compound & space group & system & method & remark & result & measured \\
\hline
HfTa2NbC4 & Cmmm, #65 & - & PBE & - & a 6.389 Å; lattice parameter b 9.034 Å; lattice constant c 3.190 Å & - \\
WMo3S5Se3 & Pm, #6 & - & r2SCAN+rVV10 & - & average distance between S and its 3 nearest neighbours 2.407 Å & - \\
PtPd2NiSi4 & Pm & neutral Pd-on-Pt antisite (site 1 of 2), 32-atom cell & PBEsol & - & density of states N(E) averaged over approximately EF ± 0.4 eV 0.280 states/eV per atom & - \\
In5P2As3 & Imm2, #44 & - & LAK & - & calculated band gap 0.97 eV & In5P2As3 (alloy, F-43m): band gap = 0.79 eV (film, 77 K, photoluminescence) \\
AgTa2Sb3 & P-4m2 & Hg substituting for Ag, 1 in 4 & PBEsol & - & ΔE_sub 0.07 eV & - \\
CrAlO2Cl2 & Pmm2, #25 & - & rev-vdW-DF2 & - & a 3.160 Å; lattice parameter b 3.770 Å; lattice constant c 7.746 Å; D_calc 3.272 g/cm^3; average distance from each atom to its closest neighbor 2.062 Å; average layer-to-layer distance 7.746 Å & - \\
Ge7Si3 & P1 & - & PBE0 & - & calculated largest gap near EF 1.611 eV; calculated highest occupied to lowest unoccupied eigenvalue gap 1.611 eV & - \\
CoNiGeSi & Pmc21, #26 & (0 1 0) slab, 11.8-Å-thick slab & PBEsol & - & work function φ 4.36 eV & - \\
TiTaWN3 & P3m1 & - & LAK & - & density of states N(E) averaged over approximately EF ± 0.4 eV 0.239 states/eV per atom & - \\
CaBGeP & P4/nmm & - & PBEsol & - & volume per atom 17.8 Å3/atom & - \\
Li2AgCd & - & thin (100)-oriented layer, film thickness ~11 Å, {110}-oriented with respect to the parent cubic axes, Au in place of the outermost Ag & PBEsol & doubtful & density of states N(E) averaged over approximately EF ± 0.2 eV 0.380 states/eV per atom & - \\
TiNb3C4 & Pm-3m, #221 & - & PBE & - & calculated band gap 0.00 eV & - \\
VNiSi & F-43m, #216 & (1 1 0) slab, 5.7-Å-thick slab & PBEsol & - & average distance from each atom to its closest neighbor 2.293 Å; distance between the top and bottom atomic planes of the slab 3.928 Å; closest atom–atom distance 2.261 Å & - \\
ZrTiH2 & Pmmm, #47 & neutral Zr vacancy (VZr), 32-atom supercell, referenced to the pure elements & SevenNet-l3i5 (machine-learned potential) & - & formation enthalpy 1.98 eV & - \\
Ga6N3P2As & P1 & neutral Ga vacancy (site 5 of 6), 24-atom cell & PBEsol+D3(BJ) & - & density of states N(E) averaged over approximately EF ± 0.4 eV 0.130 states/eV per atom & - \\
GaAl7N8 & Cm, #8 & neutral Al vacancy (VAl) (site 6 of 7), 32-atom supercell & r2SCAN & - & maximum local spin moment 0.505 μB & - \\
Sn2S3Se & Cm, #8 & - & PBEsol+D3(BJ) & - & calculated lowest direct band-gap energy E_dir 1.120 eV & - \\
PbSnO2 & P4mm, #99 & atomically thin sheet, 2 layers thick & LDA & - & calculated lowest direct band-gap energy E_dir 1.221 eV & - \\
RuNi & C2/m, #12 & - & SevenNet-0 (machine-learned potential) & - & volume per atom 12.4 Å3/atom & - \\
hcp Co & P63/mmc & - & PBEsol & - & a 2.458 Å; lattice constant c 3.968 Å; D_calc 9.430 g/cm^3; average distance from each atom to its closest neighbor 2.439 Å; closest atom–atom distance 2.439 Å & a = 2.51, c = 4.09 Å, density = 8.9 g/cm³ (hexagonal, 298 K) \\
Sb4S3Se3 & P21/m, #11 & substitutional Cd impurity at the Sb site (CdSb) (6-fold site), 6.25% Cd doping & PBE+D3(BJ) & - & calculated largest gap near EF 0.909 eV; calculated highest occupied to lowest unoccupied eigenvalue gap 0.000 eV & Sb4S3Se3 (alloy, Pnma): band gap = 1.33 eV (nanostructure, optical absorption) \\
HfZrC2 & P-6m2, #187 & (11-20) slab, 5.0-Å-thick slab & r2SCAN & doubtful & density of states N(E) averaged over approximately EF ± 0.2 eV 0.596 states/eV per atom & - \\
SiGe3 & P-4m2, #115 & substitutional Bi impurity at the Si site (BiSi), on 1 of 8 sublattice sites & PBE & - & calculated highest occupied to lowest unoccupied eigenvalue gap 0.000 eV & - \\
Zn2SSe & Pmc21, #26 & (0 1 0) slab, 6.7-Å-thick slab & PBEsol & - & electron affinity χ 3.77 eV & - \\